Computed values

At the r²SCAN level, DyBi₃O₆ (space group R3̄) (remark: 4f moments left out) shows a magnetic moment of 0.00 μB/atom.

At the HSE06 level, Cs₂ZnS₂ (space group Ibam) shows a calculated band gap Eg of 3.79 eV.

According to PBEsol, ZrRu₆P₄ (space group P6̄m2) has a formation energy of -0.79 eV atom⁻¹.

According to PBEsol ΔSCF, scaled to measurement, BaLaBrF₄ (space group R3m) has an energy of the first 4f→5d absorption band of Ce³⁺ of 4.67 eV and a photon energy of Ce(III) 5d-4f luminescence of 4.22 eV.

At the r²SCAN level, manganese carbodiimide (space group R3̄m) shows a calculated direct band gap of 2.37 eV.

According to an optimally tuned hybrid (PBE-based), orthorhombic strontium stannate (space group Pnma) has a tuned fraction of short-range exact exchange of 25.1 % and a position variance ⟨r²⟩ − ⟨r⟩² of the tuning Wannier function of 1.14 Å².

At the HSE06 level, BeNiF₆ (space group P2₁/c) shows a calculated band gap Eg of 3.45 eV.

At the r²SCAN level, ScTcSi (space group Pnma) shows a formation energy of -0.78 eV atom⁻¹.

At the r²SCAN level, USbAs (space group P4/nmm) shows a highest magnetic moment on any atom of 2.11 μ_B, a net magnetization of 0.00 T, a magnitude of the spin polarisation P at the Fermi energy of 0.0 % and an energy of the lowest non-ferromagnetic order relative to the ferromagnetic state of -23 meV per magnetic atom.

According to r2SCAN+rVV10, Na2SnS2 (space group Pnma) has a formation energy of -1.00 eV atom⁻¹.

According to r²SCAN, CoNiSi₄ (space group P4/mmm) (spin-paired calculation) has a calculated band gap Eg of 0.00 eV.

At the r²SCAN level, K₃MgH₅ (space group P4/mmm) shows a formation energy of -0.34 eV atom⁻¹.

At the r²SCAN level, ordered PtI₁.₅Cl₀.₅ (space group P2₁) shows a density of 6.78 g/cm^3, a formation energy with respect to competing phases of 16 meV per atom and an atomisation energy per atom of 3.02 eV atom⁻¹.

According to r2SCAN+rVV10, TlSbO₃ (space group P3̄1m) has a formation energy of -1.40 eV atom⁻¹.

According to HSE06+D3, ZrZnPN (space group P3m1) has an average volume per atom of 15.1 Å³/atom.

According to r2SCAN+rVV10, Co(CN)₃ (space group Fm3̄m) has an average volume per atom of 16.6 Å³/atom.